DFT results

At the DFT (PBEsol) level, cubic TiAl3 shows a magnetic moment of 0.0 μB/atom. According to r2SCAN meta-GGA, Ga9Sb8N (P1) has a bulk modulus of 55 GPa. According to r2SCAN meta-GGA, MgZr3Pd12 (P4/mmm) has a shear modulus of 79 GPa and a Young's modulus of 204 GPa. According to r2SCAN meta-GGA, Ru3Al2Ge4 (Cmcm) has a shear modulus of 78 GPa and a Young's modulus of 204 GPa. At the r2SCAN meta-GGA level, Cu15CdGa4 (P4/mmm) shows a shear modulus of 42 GPa and a Young's modulus of 115 GPa. At the r2SCAN meta-GGA level, Hf3Zr2N4 (C2/m) shows a formation energy of -1.7 eV/atom. At the r2SCAN meta-GGA level, Cu2GaTe3 (Cc) shows a bulk modulus of 57 GPa. According to r2SCAN meta-GGA, the (201) Nb2ReB2 surface (P4/mbm) has a work function of 4.6 eV. At the r2SCAN meta-GGA level, SrY (P-3m1) shows a formation energy of 0.1 eV/atom. According to r2SCAN meta-GGA, defect chalcopyrite CdAl2S4 (I-4) has a volume of 23 Å³/atom. Experimentally, it has a volume of 22.82 Å³/atom (diffraction). According to r2SCAN meta-GGA, LiTi7N8 (Pmmm) has a shear modulus of 196 GPa and a Young's modulus of 474 GPa. At the r2SCAN+rVV10 level, CsCl-type LaZn (Pm-3m) shows a formation energy of -0.3 eV/atom. When it is measured, the formation enthalpy is -60 kJ/mol (give or take 0.053, at 298 K, by solution calorimetry in tin). According to G0W0 with the Bethe-Salpeter equation (from r2SCAN), ordered Hf0.75Ti0.25O2 (I-42m) has an energy of the lowest direct exciton by G0W0 and the Bethe-Salpeter equation of 4.93 eV and a calculated binding energy of the exciton that the optical gap counts of 0.87 eV. At the r2SCAN meta-GGA level, Zr3Co8In (P3m1) (remark: the magnetic order is undecided) shows a largest atomic moment of 1.74 μB, a magnetisation of 0.73 T, a size of the spin polarisation at Fermi level of 47 % and a lead of parallel spins over the best other order of 1 meV per magnetic atom. At the r2SCAN+rVV10 level, a neutral Se vacancy in Cu2InGaTe2Se2 (C2) (under selenium-rich conditions) shows a formation energy of 2.6 eV. At the r2SCAN meta-GGA level, hexagonal TaSi2 shows a volume of 14 Å³/atom. Experimentally, it has a volume of 14.47 Å³/atom (diffraction). At the r2SCAN meta-GGA level, the (01-15) surface of MgHfO3 (R3c) shows a surface energy of 1.9 J/m2. At the HSE06 hybrid DFT level, ZrNF (R-3m) shows a calculated least direct gap of 3.19 eV and a calculated band gap with spin-orbit coupling of 3.19 eV. According to r2SCAN meta-GGA, SrAgGe2 (Pnma) has a formation energy of -0.4 eV/atom. At the r2SCAN meta-GGA level, CaCo2Si3 (I4/mmm) shows a mean energy of a set of vacancies of 1.63 eV. According to r2SCAN meta-GGA, A15 Cr3Ir (treated as non-magnetic) has a formation energy of 0.1 eV/atom. According to r2SCAN meta-GGA, Lu12FeTa3O28 (C2) has a volume of 12 Å³/atom. According to r2SCAN meta-GGA, the (111) Co3B surface (Pnma) has a work function of 4.5 eV. At the r2SCAN+rVV10 level, the (102) K2TeBr2Cl4 surface (P21/c) shows a surface energy of 0.2 J/m2. At the r2SCAN+rVV10 level, the (010) Cs8Cu16V7WSe32 surface (P1) shows a surface energy of 0.5 J/m2. According to HSE06 hybrid DFT, Na4SeS (P4/mmm) has a calculated band gap of 3.2 eV. According to r2SCAN meta-GGA, MgBeTe2 (I-42d) has a magnetic moment of 0.0 μB/atom. According to r2SCAN meta-GGA, Sc4TiN4 (I4/m) has an elongation of the equilibrium shape of 1, a flatness of the equilibrium shape of 1.07, a share of the equilibrium shape on its main form of face of 63 %, a mean surface energy of the equilibrium shape of 1.46 J/m², a formation energy of a 5 nm particle of -1.719 eV per atom and a sphericity of the equilibrium shape of 0.83. At the the study of doping limits (r2SCAN, against HSE06's band edges) level, α-SnTe shows a n-type doping limit below the conduction-band bottom of 0.388 eV and a p-type doping limit above the valence-band top of -0.71 eV. At the r2SCAN meta-GGA level, alpha-P4S4 (C2/c) shows an electronic permittivity by r2SCAN of 5.25. According to r2SCAN+rVV10, the (123) Ca3Ag3Zn8 surface (Immm) has a work function of 3.7 eV. According to r2SCAN+rVV10, Ti3TaIn2 (Cmmm) has a formation energy of -0.2 eV/atom.